Simulation summary

When CdSb₂ (Pna2₁, orthorhombic) is calculated with vdW-DF-C09, the mean electron effective mass is 0.11 electron masses.
We ran r²SCAN on Sr₂PbNbO₆ (I4/m, tetragonal) and found that its density of states within about 0.2 eV of the Fermi level is 0.199 states/eV per atom and its energy relative to the P4/mmm structure is -104.6 meV/atom.
When R8 Si (biaxially strained by +1% in the (0001) plane) is calculated with spline MEAM (force field) (remark: doubtful: this method may have relaxed the cell to another structure than the given one; without LO-TO splitting), the highest zone-center phonon frequency is 553 cm⁻¹. Experiment gives unstrained Si (diamond, Fd-3m) a highest zone-centre phonon of 15.56 THz (Raman spectroscopy).
When Ca₂NCl (R3̄m, rhombohedral) (under uniaxial strain of -1% in the [0001] direction) is calculated with PET-OMAD-S (machine-learned potential), the energy relative to the unstrained cell is 0.565 meV/atom and the uniaxial stress, positive in tension is -0.956 GPa.
When cubic perovskite PbSnO₃ (9 GPa) is calculated with GGA-PBE, the volume is 13.5 Å³ per atom. When PbSnO3 (Fd-3m) at ambient pressure is measured, the volume is 15.39 Å³/atom (diffraction).
We ran HSE06@PBE on ZnSiN₂ (P3m1, trigonal) (biaxially strained by +2% in the (112̄0) plane) and found that its calculated smallest direct gap is 1.804 eV.
We ran HSE06@PBE on cubic Cs₃Sb (under uniaxial strain of -2.4% in the [110] direction) and found that its calculated smallest direct gap is 1.781 eV. Experimentally, unstrained Cs3Sb (alloy, Fd-3m) has a band gap of 1.6 eV (300 K).
We ran GGA-PBEsol on NiSi (P63/mmc) (started as wurtzite) and found that its density is 4.817 g/cm³, its mean distance to the nearest neighbour is 2.230 Å, its lattice constant a is 3.936 Å, its lattice constant c is 4.459 Å and its shortest distance from Ni to another atom is 2.230 Å. Measurements on NiSi (B31 (MnP type), Pnma) find a density of 5.86 g/cm³.
When Hf3Zr2B4N (R3m) is calculated with GGA-PBEsol, the calculated band gap is 0.00 eV.
We ran GGA-PBEsol on ordered Rb₁.₅K₁.₅CuO (P4̄m2, tetragonal) (remark: doubtful: the gap is so narrow that the bands may be inverted) and found that its mean electron effective mass is 0.32 electron masses.
When ordered MgS₀.₅Se₀.₅ (R3̄m, rhombohedral) is calculated with GGA-PBEsol, the volume is 18.8 Å³ per atom.
We ran r²SCAN on KCaCO₃F (P6̄m2, hexagonal) (biaxially strained by +2% in the (0001) plane) and found that its calculated smallest direct gap is 4.915 eV.
We ran EAM (force field) on FeCoPtNi (Pmmm) (+1.6% uniaxial strain along [001], other dimensions held) and found that its energy relative to the unstrained cell is 2.059 meV/atom and its uniaxial stress, positive in tension is 3.482 GPa.
We ran GGA-PBE on TiTaMo₆ (P4/mmm, tetragonal) (3 GPa) and found that its density of states within about 0.2 eV of the Fermi level is 0.578 states/eV per atom.
We ran GW (G₀W₀@LDA) on wurtzite BeO (biaxially strained by +0.8% in the (101̄0) plane) and found that its calculated band gap is 10.48 eV. Measurements on unstrained BeO (P63mc) find a band gap of 10.6 eV.
When ordered Ge₁.₅Si₁.₅N₄ (P6̄, hexagonal) is calculated with r²SCAN, the formation energy is -0.71 eV per atom.